MACE-MPA-0+D3(BJ) (machine-learned potential) run on rhombohedral ordered W0.5Mo0.5S2 (space group R3m), biaxially strained by -2.4% in the (0001) plane finished: average volume per atom = 17 Å3/atom
PET-OMAD-S (machine-learned potential) run on SnGeSi2O8 (space group P1), -0.75% uniaxial strain along [001] finished: average volume per atom = 18 Å3/atom
MACE-MPA-0 (machine-learned potential) run on tetragonal PdCo2Fe2 (space group I4mm) (remark: doubtful: it relaxed to a cell whose proportions differ from the given one's by over 8%) finished: average volume per atom = 13 Å3/atom
GGA-PBEsol run on InAl7N8 (space group Cmmm) finished: average volume per atom = 9 Å3/atom
r²SCAN+D3(BJ) run on trigonal Al3PAs2 (space group P3m1), at p = 1 GPa finished: average volume per atom = 22 Å3/atom
GGA-PBE run on tetragonal AlScYN3 (space group I4mm) finished: average volume per atom = 12 Å3/atom
r²SCAN run on cubic Sn2LaKO6 (space group Fm-3m) finished: average volume per atom = 13 Å3/atom
PET-MAD-S 1.6 (machine-learned potential) run on Li4AgF5 (space group R-3m) finished: average volume per atom = 9 Å3/atom
GGA-PBEsol run on epsilon-FeSi (space group P213), +1% biaxial strain in the (111) plane finished: average volume per atom = 11 Å3/atom
GGA-PBEsol run on rhombohedral ordered Ge0.125Si0.875 (space group R3m), biaxially strained by +1.6% in the (0001) plane finished: average volume per atom = 21 Å3/atom
LDA run on HgZn2In (space group F-43m) finished: average volume per atom = 19 Å3/atom
GGA-PBE run on FeHfO3 (space group R-3) finished: average volume per atom = 12 Å3/atom
GGA-PBE run on wurtzite magnesia finished: average volume per atom = 12 Å3/atom [lab value: MgO (Fm-3m): volume = 9.34 Å³/atom (diffraction)]
LDA run on monoclinic ordered GeS0.25Se0.75 (space group Pm), biaxially strained by -2% in the (001) plane finished: average volume per atom = 20 Å3/atom
MACE-MPA-0 (machine-learned potential) run on WIr2Al (space group Fm-3m) finished: average volume per atom = 15 Å3/atom
r²SCAN run on cubic barium ruthenate finished: average volume per atom = 13 Å3/atom [lab value: BaRuO3 (R-3m): volume = 13.78 Å³/atom (diffraction)]
PET-OMat-S (machine-learned potential) run on cubic CoCuPt (space group F-43m) finished: average volume per atom = 15 Å3/atom
rigid-ion Morse (force field) run on orthorhombic barium orthosilicate (space group Pnma), at p = 6 GPa finished: average volume per atom = 15 Å3/atom [lab value: Ba2SiO4 (Pnma) at ambient pressure: volume = 15.84 Å³/atom (diffraction)]
GGA-PBE run on tetragonal Sn2TlCuAs4 (space group I-4), at p = 3 GPa finished: average volume per atom = 26 Å3/atom
PBE+D3(BJ) run on AgInNF (space group P3m1) finished: average volume per atom = 18 Å3/atom
PET-OMat-S (machine-learned potential) run on NaCrSe2 (space group C2/m), at 1 GPa (remark: not the ground state) finished: average volume per atom = 21 Å3/atom [lab value: NaCrSe2 (R-3m) at ambient pressure: volume = 20.50 Å³/atom (300 K, diffraction)]
GGA-PBEsol run on orthorhombic WTiO5 (space group Pmn2_1), at p = 6 GPa finished: average volume per atom = 13 Å3/atom
Stillinger-Weber (force field) run on tetragonal ordered CdSe0.5S0.5 (space group P-4m2), biaxially strained by -0.75% in the (001) plane finished: average volume per atom = 26 Å3/atom
GFN1-xTB (tight binding) run on trigonal AlGaInP3 (space group P3m1) finished: average volume per atom = 23 Å3/atom
PET-OMat-S (machine-learned potential) run on rhombohedral NiAuSeTe (space group R3m), at p = 12 GPa finished: average volume per atom = 18 Å3/atom
GGA-PBEsol run on Mn9InGa2 (space group P-62m), +2% biaxial strain in the (0001) plane (remark: doubtful) finished: average volume per atom = 12 Å3/atom
PBEsol+D3(BJ) run on body-centered cubic aluminum finished: average volume per atom = 16 Å3/atom [lab value: Al (Fm-3m): volume = 16.60 Å³/atom (diffraction)]
revTPSS run on δ-titanium mononitride finished: average volume per atom = 10 Å3/atom [lab value: volume = 9.51 Å³/atom (diffraction)]
GFN1-xTB (tight binding) run on tetragonal ordered Ga0.5Al0.5As (space group P-4m2), biaxially strained by -1.5% in the (001) plane finished: average volume per atom = 23 Å3/atom
PBE+D3(BJ) run on orthorhombic W3TaSe8 (space group Pmm2), biaxially strained by +3% in the (010) plane finished: average volume per atom = 21 Å3/atom
Stillinger-Weber (force field) run on Cd2SeTe (space group R3m) finished: average volume per atom = 31 Å3/atom
GGA-PBEsol run on BiPb2TaO6 (space group Fm-3m) finished: average volume per atom = 16 Å3/atom